Calculated properties

| Crystal | Space group | Case | Theory | Remark | Result | measured |
|---|---|---|---|---|---|---|
| In3GaAl4N8 | R-3m | P substituting for N (next to 6 Al), 3.12% P | PBEsol | - | computed largest energy gap near the Fermi level 0.946 eV; computed energy separation between the highest filled and lowest empty states 0.946 eV | - |
| ordered ZnSn₀.₅Si₀.₅As₂ | I4̄, no. 82 | Ga substitutional on Si, 1 of 4 replaced | r²SCAN | - | computed largest energy gap near the Fermi level 0.858 eV; computed energy separation between the highest filled and lowest empty states 0.000 eV | - |
| ordered Ba₀.₅Sr₀.₂₅Ca₀.₂₅Te | P2/m, no. 10 | As substitutional on Te (next to 3 Ba, 2 Ca and 1 Sr), with 6.25% arsenic | optPBE-vdW | - | computed largest energy gap near the Fermi level 1.254 eV; computed energy separation between the highest filled and lowest empty states 0.000 eV | - |
| alpha-OsP₄ | - | Mn substitutional on Os, 1 of 6 replaced | PBEsol | doubtful | computed largest energy gap near the Fermi level 0.222 eV | undoped OsP4 (r, CdP4 type, P21/c): band gap 0.4 eV (powder, 300 to 500 K, thermal gap, twice the resistivity activation energy, resistivity vs temperature) |
| rutile TiO₂ | - | Pt substitutional on Ti, 1 of 8 replaced | r²SCAN | - | computed largest energy gap near the Fermi level 1.329 eV; computed energy separation between the highest filled and lowest empty states 1.329 eV | undoped TiO2 (rutile, P42/mnm): band gap 3.0 eV (direct) |
| Cd3 Hg3 Mg1 S7 | P1, no. 1 | Sb substitutional on Hg (site 1 of 3), 1 of 6 replaced | HSE06 | - | computed largest energy gap near the Fermi level 1.204 eV; computed energy separation between the highest filled and lowest empty states 0.000 eV | - |
| monoclinic AlNbO₄ | C2/m, no. 12 | Cd substitutional on Nb, with 25% cadmium | HSE06 | doubtful | computed largest energy gap near the Fermi level 2.391 eV | - |
| In2AsSb | Pmc21 | - | B1WC | doubtful | computed largest energy gap near the Fermi level 0.514 eV; computed energy separation between the highest filled and lowest empty states 0.514 eV | InAs0.50Sb0.50 (alloy, zinc blende, F-43m): band gap 0.11 eV (film, 5 K, magneto-infrared transmission) |
| Ba4 O12 Pb1 Sn3 | Im3̄m, no. 229 | Ge substitutional on Sn, 1 of 6 replaced | r²SCAN | - | computed largest energy gap near the Fermi level 0.623 eV; computed energy separation between the highest filled and lowest empty states 0.378 eV | - |
| Br2 I4 Pt1 Rb2 | I4/mmm, no. 139 | Se substitutional on Br, 1 of 8 replaced | TASK | doubtful: the cell's symmetry or starting geometry may have kept it from a lower structure | computed largest energy gap near the Fermi level 0.556 eV; computed energy separation between the highest filled and lowest empty states 0.000 eV | - |
| La2 Lu1 O6 Y1 | R3, no. 146 | - | HSE06 | - | computed largest energy gap near the Fermi level 5.476 eV; computed energy separation between the highest filled and lowest empty states 5.476 eV | - |
| ordered In₀.₆Ga₀.₄P₀.₄Sb₀.₆ | C2, no. 5 | neutral P-on-Sb antisite defect (site 1 of 2), supercell of 30 atoms | mBJ | - | computed largest energy gap near the Fermi level 0.816 eV; computed energy separation between the highest filled and lowest empty states 0.816 eV | - |
| NiAs-type MgTe | P6₃/mmc, no. 194 | - | mBJ | - | computed largest energy gap near the Fermi level 1.530 eV; computed energy separation between the highest filled and lowest empty states 1.530 eV | MgTe (zincblende, F-43m): band gap 3.4 eV (direct, low temperature) |
| Au1 K1 P1 Rb1 | Amm2, no. 38 | neutral K-on-Au antisite defect, supercell of 32 atoms | evGW@r2SCAN | - | computed largest energy gap near the Fermi level 1.520 eV; computed energy separation between the highest filled and lowest empty states 1.520 eV | - |
| Ca1 Na1 O4 V1 | Cmcm, no. 63 | Mo substitutional on vanadium, 1 of 4 replaced | HSE06 | - | computed largest energy gap near the Fermi level 3.428 eV; computed energy separation between the highest filled and lowest empty states 1.755 eV; total magnetization of the cell 1 μ_B; largest atomic spin magnetic moment 0.509 μ_B | - |
| HP-Bi2O3 | P31c | Cd substituting for Bi (5-fold site), 12.5% Cd | AM05 | - | computed largest energy gap near the Fermi level 1.728 eV; computed energy separation between the highest filled and lowest empty states 0.000 eV | Bi2O3 (phase not stated): band gap 2.8 eV (n-type electrode) |
| In1 O6 Rh1 Sr3 | R3̄c, no. 167 | - | DD-PBE0 | - | computed largest energy gap near the Fermi level 3.759 eV; computed energy separation between the highest filled and lowest empty states 3.759 eV | - |
| ordered Ga₀.₇₅Al₀.₂₅P₀.₅Sb₀.₅ | Amm2, no. 38 | neutral P vacancy defect (next to 2 Al and 2 Ga), supercell of 32 atoms | HSE06 | - | computed largest energy gap near the Fermi level 0.207 eV; computed energy separation between the highest filled and lowest empty states 0.000 eV | - |
| MgAuCuO4 | Imma | - | HSE12 | doubtful | computed largest energy gap near the Fermi level 1.955 eV | - |
| ordered Cd₀.₅Zn₀.₅GeAs₂ | I4̄, no. 82 | Si substitutional on Ge (site 2 of 2), 1 of 8 replaced | ωB97X | - | computed largest energy gap near the Fermi level 4.660 eV; computed energy separation between the highest filled and lowest empty states 4.660 eV | - |
| Al5 As4 In1 P2 | Pm, no. 6 | neutral As vacancy defect (site 3 of 4), supercell of 24 atoms | r²SCAN | - | computed largest energy gap near the Fermi level 0.390 eV; computed energy separation between the highest filled and lowest empty states 0.000 eV | - |
| huanzalaite (MgWO₄) | - | Sc substitutional on Mg, 1 of 4 replaced | HSE06 | - | computed largest energy gap near the Fermi level 3.720 eV; computed energy separation between the highest filled and lowest empty states 1.005 eV; total magnetization of the cell 1 μ_B; largest atomic spin magnetic moment 0.442 μ_B | undoped MgWO4 (wolframite, P2/c): band gap 4.06 eV (direct, optical absorption) |
| Cs2 Pd1 S2 | Immm, no. 71 | P substitutional on S, 1 of 14 replaced | r²SCAN | doubtful | computed largest energy gap near the Fermi level 0.613 eV | - |
| Ba2SiS4 | Ama2 | Ge substituting for Si, 1 in 4 | BLYP | - | computed largest energy gap near the Fermi level 2.918 eV; computed energy separation between the highest filled and lowest empty states 2.918 eV | - |
| MgCdZn2O4 | I-4 | - | SOGGA | - | computed largest energy gap near the Fermi level 0.754 eV; computed energy separation between the highest filled and lowest empty states 0.754 eV | - |
| Ge5 Si2 | Cm, no. 8 | - | HSE06 | - | computed largest energy gap near the Fermi level 0.984 eV; computed energy separation between the highest filled and lowest empty states 0.984 eV | - |
| 6H-Ba₄Ta₂O₉ | P6₃/m, no. 176 | Sn substitutional on Ta, 1 of 4 replaced | HSE06 | - | computed largest energy gap near the Fermi level 4.856 eV; computed energy separation between the highest filled and lowest empty states 0.297 eV; total magnetization of the cell 1 μ_B; largest atomic spin magnetic moment 0.209 μ_B | - |
| Ge1 Si6 | R3̄m, no. 166 | - | GW (G0W0@r2SCAN) | - | computed largest energy gap near the Fermi level 0.963 eV; computed energy separation between the highest filled and lowest empty states 0.963 eV | - |
| ordered Mg₀.₅Zn₀.₅S | P3m1, no. 156 | - | DD-RSH-CAM | - | computed largest energy gap near the Fermi level 4.389 eV; computed energy separation between the highest filled and lowest empty states 4.389 eV | - |
| Ba1 Cu4 Rb19 Sb8 | Cm, no. 8 | - | HSE06 | doubtful: the moment doesn't fit the electron count, so bands are partly filled on this k-mesh | computed largest energy gap near the Fermi level 1.175 eV; computed energy separation between the highest filled and lowest empty states 0.000 eV; largest atomic spin magnetic moment 0.117 μ_B | - |
| Ge2 N8 Si3 Zr1 | Imm2, no. 44 | As substitutional on N (next to 1 Ge and 3 Si), 1 of 16 replaced | DD-r2SCANH | - | computed largest energy gap near the Fermi level 1.447 eV; computed energy separation between the highest filled and lowest empty states 1.447 eV | - |
| ordered Sc₀.₂₅In₀.₅Al₀.₂₅N | R3m, no. 160 | Ge substitutional on Al, 1 of 4 replaced | HSE06 | - | computed largest energy gap near the Fermi level 1.346 eV; computed energy separation between the highest filled and lowest empty states 0.000 eV | - |